DFT results

Formula	Symmetry	Functional	Remark	Calculated band gap [eV]	lab value
BeAl2Se4	I-42m	DD-r2SCANH with spin-orbit coupling	-	3.79	-
ZnIn2SnP4	Pmn2_1	G0W0 with spin-orbit coupling	-	1.56	-
YRhGe	Pnma	r2SCAN meta-GGA	-	0.00	-
Be2GeSiN4	C222_1	HSE06 hybrid DFT	-	5.86	-
SbAsSe3	R3m	HSE06 hybrid DFT	-	0.66	-
Al2HfS4	P3m1	HSE06 hybrid DFT	-	1.45	-
NiCu3Be4	Im-3m	r2SCAN meta-GGA	-	0.00	-
Sn5PoTe4	R3m	HSE06 hybrid DFT	-	0.27	-
MoSi2	Fddd	r2SCAN meta-GGA	-	0.00	-
Ni12O13	R-3	HSE06 hybrid DFT	-	0.00	-
LiMg11HgAu5Al6O24	P-1	HSE06 hybrid DFT	-	2.08	-
CuTaSe2	P6_3mc	HSE06 hybrid DFT	-	0.28	-
Be3SiAs2Po2	P-4m2	HSE06 hybrid DFT	-	0.95	-
Ta10Ga5GeC2	Pmma	r2SCAN meta-GGA	-	0.00	-
MnSe	P6_3mc	HSE06 hybrid DFT	-	3.28	MnSe (P63mc): band gap = 3.5 eV (nanostructure, optical gap)
thortveitite (Sc2Si2O7)	C2/m	r2SCAN meta-GGA	-	4.95	-
DySb3Se4S2	P2_1/m	r2SCAN+rVV10	4f levels left out	0.99	-
MgAs4	P4_12_12	HSE06 hybrid DFT	-	1.47	-
ZnTaO3	P-1	HSE06 hybrid DFT	-	2.68	-
K2HgZn2SnTe6	C2/c	HSE06 hybrid DFT	-	1.12	-
Be3PoTe2	Cmc21	HSE06 hybrid DFT	-	2.69	-
Hf3Ti2PbB8	P-6m2	r2SCAN meta-GGA	-	0.00	-
LiMgNiBi	F-43m	HSE06 hybrid DFT	-	0.00	-
SrMg2(PO4)2	P-3	HSE06 hybrid DFT	-	6.71	-
NaAlSn4Ge	P1	r2SCAN+rVV10	-	0.65	-
CdBe2Te3	Cmc21	r2SCAN+rVV10	-	2.26	-
TlSe-type TlInS2	-	HSE06 hybrid DFT	-	1.49	TlInS2 (C2/c): band gap = 2.2 eV (indirect)
LiCuAsP3	Pc	HSE06 hybrid DFT	-	1.30	-
Cu2HfO3	Pmmn	r2SCAN+U+rVV10	-	1.55	-
Ca4GeSi3N8	P-4	HSE06 hybrid DFT	-	5.31	-
SbO2	R32	r2SCAN+rVV10	-	0.00	SbO2 (Pna21): band gap = 3.26 eV (powder, UV-vis absorption at room temperature)
FeMoO3	R32	r2SCAN+U	-	1.45	-